Calculated properties

MgRuCo2C (P4/mmm, #123) (+3% biaxial strain parallel to (001)) was studied in r²SCAN (remark: doubtful: the cell isn't fully relaxed), where its magnetization M equals 0.44 μB/atom.
Within PBEsol, CaTaNbIr3 (I4/mmm) is found to have a mean atomic volume of 16.8 A^3/atom.
Si5Se7 (C2/m, #12) was studied in LDA (remark: doubtful: the average over energy may be far from the value at the Fermi level itself, and can even change the other way), where its density of states N(E) averaged over approximately E_F ± 0.4 eV equals 0.293 states/eV per atom.
HgZn2Te3 (Imm2) was studied in SG4, where its minimum optical phonon frequency ω_min at the Γ point (imaginary modes negative) equals 29.43 cm^-1.
W2Zr3N5 (P-6m2, #187) was studied in LDA (remark: doubtful: it includes the strain energy of another functional's geometry), where its ΔE_f equals -1.60 eV/atom.
MnPdO4 (P21/c, #14) was studied in r²SCAN, where its length of lattice vector a equals 5.439 Å, its cell length b equals 4.365 Å, its c-axis lattice parameter equals 5.419 Å, its mass per unit volume equals 6.338 g/cm³, its average nearest-neighbor distance equals 1.891 Å and its cell angle beta (conventional cell) equals 113.4 degrees.
InAl5As3P3 (P3m1) (-2.25% uniaxial strain along [11-20], other dimensions held) was studied in HSE06 (remark: doubtful), where its electron effective mass m* equals 0.32 mₑ.
Within CAM-B3LYP, SiIBr2 (C2/m) is found to have a computed minimum direct energy gap of 7.534 eV.
Within r²SCAN+D3(BJ)-ATM, ScPtCuGa (F-43m) is found to have a density of states N(E) averaged over approximately E_F ± 0.2 eV of 0.436 states/eV per atom and an average band velocity magnitude at E_F of 5.979 10⁵ m/s.
Within r²SCAN, Mg2HfZrN4 (P2/m) (+2% biaxial strain in the (001) plane) is found to have a mean atomic volume of 11.7 A^3/atom.
Within PET-OMAD-S (machine-learned potential), AlGaS3 (Pmm2, #25) is found to have a ΔE_f of -0.87 eV/atom.
Within r²SCAN, β-mercury sulfide (F-43m, #216) is found to have a mean atomic volume of 26.2 A^3/atom. Experiment gives HgS (F-43m) a volume of 25.05 Å³/atom (diffraction).